When Pb27Sn8ReTe36 (space group Amm2) is calculated with HSE, the calculated band gap Eg is 0.00 eV. When cubic GaMo4S8 is calculated with HSE, the calculated band gap Eg is 1.00 eV. When TiTa3B4 (space group Pmm2, #25) is calculated with r²SCAN, the calculated band gap Eg is 0.00 eV. We ran HSE on C5A3 (Ca5Al6O14) and found that its calculated band gap Eg is 5.99 eV. When LaNi4Sb3O12 (space group P1, #1) is calculated with r²SCAN+U+rVV10, the calculated band gap Eg is 2.49 eV. When high-temperature BaGeO3 is calculated with G0W0 with spin-orbit coupling, the calculated band gap Eg is 6.41 eV. We ran HSE on Ag2HgSiTe2S2 (space group C2, #5) and found that its calculated band gap Eg is 1.25 eV. We ran HSE on CuAl7Ru8O32 (space group P-1, #2) and found that its calculated band gap Eg is 1.20 eV. We ran r²SCAN on Ba16Al31SbO64 (space group P1) and found that its calculated band gap Eg is 3.44 eV. We ran r²SCAN on Mg2Cd3In6 (space group P-1) and found that its calculated band gap Eg is 0.00 eV. When In3AsS2 (space group Immm, #71) is calculated with r²SCAN, the calculated band gap Eg is 0.00 eV. When NdOSe (space group Cmce) is calculated with HSE (remark: 4f levels left out), the calculated band gap Eg is 1.22 eV. Measurements on InSe (γ, R3m) find a band gap of 1.29 eV. When InSe (space group I4/mmm) is calculated with HSE, the calculated band gap Eg is 0.13 eV. When RbNaCdO2 (space group C2/c, #15) is calculated with HSE, the calculated band gap Eg is 2.63 eV. Measurements on CuP2 (P21/c) find a band gap of 1.51 eV (optical absorption edge at room temperature). We ran HSE on CuP2 (space group P21/c, #14) and found that its calculated band gap Eg is 1.52 eV. When SnGe2O6 (space group C2, #5) is calculated with HSE, the calculated band gap Eg is 4.54 eV. We ran DD-RSH-CAM on Ca3Si2O6(OH)2·2H2O (space group Cc) and found that its calculated band gap Eg is 8.96 eV. When ZnAl2GeN4 (space group Pc) is calculated with r²SCAN, the calculated band gap Eg is 3.39 eV. When Ga3BN4 (space group Cm, #8) is calculated with an optimally tuned hybrid with spin-orbit coupling, the calculated band gap Eg is 3.97 eV. We ran HSE on MgIn2SnAs4 (space group I-42m, #121) and found that its calculated band gap Eg is 0.92 eV. We ran r²SCAN+rVV10 on La2Ni2Ag (space group Immm, #71) and found that its calculated band gap Eg is 0.00 eV. We ran HSE on Ca3GeBr2 (space group Immm, #71) and found that its calculated band gap Eg is 0.83 eV. We ran G0W0 with spin-orbit coupling on BaLaAuS3 (space group Cmcm) and found that its calculated band gap Eg is 2.78 eV. When Ag8MgZn15Al8O32 (space group I-4, #82) is calculated with r²SCANh, the calculated band gap Eg is 1.69 eV.